Simulation summary

Formula  Symmetry  System  Method  Result  observed
fluorite HfO₂  -  -  DFT-PBEsol  V/N 11 Å^3/atom  volume 11.15 Å³/atom (diffraction)
cubic WRh  Pm3̄m, #221  -  DFT-PBE  ΔEf 0.4 eV atom⁻¹  -
monoclinic Hf₂Ti₃B₂C₃  Cm, #8  (010)-plane biaxial strain: +1%  DFT (LDA)  DOS near EF (about ±0.2 eV) 0.312 states/eV per atom  -
tetragonal ordered GeSe₀.₅S₀.₅  P4/mmm, #123  -  DFT-PBE  V/N 21 Å^3/atom  -
Hf3ZrS8  P-4m2  on the lattice of Hf3TiS8  DFT-PBE  average nearest-neighbour interatomic distance 2.520 Å; average Zr-site bond length (4 nearest neighbors) 2.529 Å  -
orthorhombic WGeSi  Amm2, #38  under uniaxial strain of +2% in the [010] direction  DFT-r2SCAN  maximum distance from Ge to its first-shell neighbors 2.736 Å; mean transverse strain ε_trans -0.273 %  -
rhombohedral GaVC₂  R3m, #160  -  DFT-PBE  theoretical density 4.918 g/cm3; average nearest-neighbour interatomic distance 1.916 Å; unit-cell parameter a 3.296 Å; c lattice constant 15.58 Å; average Ga-site bond length (4 nearest neighbors) 2.042 Å  -
monoclinic ordered Zn₀.₅Cd₀.₅In₂Se₄  C2, #5  under uniaxial strain of -1% in the [001] direction  DFT-r2SCAN  electron band mass 0.15 m_e  -